Computed values

half-Heusler TiNiSn by PBE (remark: without LO-TO splitting) => highest phonon wavenumber at q = 0 (without LO–TO splitting) 227 cm^-1; vs lab value: highest zone-centre phonon = 255 cm⁻¹ (Raman spectroscopy)
D022 NbAl3 in I4/mmm by PBEsol (remark: without LO-TO splitting) => highest phonon wavenumber at q = 0 (without LO–TO splitting) 361 cm^-1
CsCl-type CoAl, [110] axis strained by +2.25%, remaining dimensions unchanged by EAM (force field) (remark: without LO-TO splitting) => highest phonon wavenumber at q = 0 (without LO–TO splitting) 378 cm^-1
hexagonal InGaO3 in P63/mmc, +1.6% uniaxial strain along [0001], other dimensions held by PBEsol (remark: without LO-TO splitting) => highest phonon wavenumber at q = 0 (without LO–TO splitting) 622 cm^-1
ScAuO2 in P63/mmc by PBEsol (remark: without LO-TO splitting) => highest phonon wavenumber at q = 0 (without LO–TO splitting) 692 cm^-1
antifluorite Li2S in Fm-3m, shear strain of +3% between the [110] and [001] directions by revPBE (remark: without LO-TO splitting) => highest phonon wavenumber at q = 0 (without LO–TO splitting) 388 cm^-1; vs lab value: unstrained Li2S (Fm-3m): highest zone-centre phonon = 373 cm⁻¹ (powder, Raman spectroscopy)
Pb2SnSe3 in I4/mmm by PBEsol (remark: without LO-TO splitting) => highest phonon wavenumber at q = 0 (without LO–TO splitting) 126 cm^-1
Rh2CuAl in Pmm2 by MACE-MPA-0 (machine-learned potential) (remark: without LO-TO splitting) => highest phonon wavenumber at q = 0 (without LO–TO splitting) 293 cm^-1
AgGa in P-6m2 by r²SCAN (remark: without LO-TO splitting) => highest phonon wavenumber at q = 0 (without LO–TO splitting) 179 cm^-1
half-Heusler ScNiSb in F-43m, uniaxial strain ∥ [001]: -2.4% by PBEsol (remark: without LO-TO splitting) => highest phonon wavenumber at q = 0 (without LO–TO splitting) 269 cm^-1
CaRu2P2 in I4/mmm by PET-OMAD-S (machine-learned potential) (remark: without LO-TO splitting) => highest phonon wavenumber at q = 0 (without LO–TO splitting) 378 cm^-1
WMo3 in P4/mmm by PBEsol (remark: without LO-TO splitting) => highest phonon wavenumber at q = 0 (without LO–TO splitting) 252 cm^-1
HfZr3N4 in P-6m2 by r²SCAN (remark: without LO-TO splitting) => highest phonon wavenumber at q = 0 (without LO–TO splitting) 635 cm^-1
Ta3W3Al2 in R32 by PET-OMAD-S (machine-learned potential) (remark: without LO-TO splitting) => highest phonon wavenumber at q = 0 (without LO–TO splitting) 313 cm^-1
RuRhAl2 in P4/mmm by r²SCAN (remark: without LO-TO splitting) => highest phonon wavenumber at q = 0 (without LO–TO splitting) 353 cm^-1
L11 PtCu in R-3m by PBE (remark: without LO-TO splitting) => highest phonon wavenumber at q = 0 (without LO–TO splitting) 242 cm^-1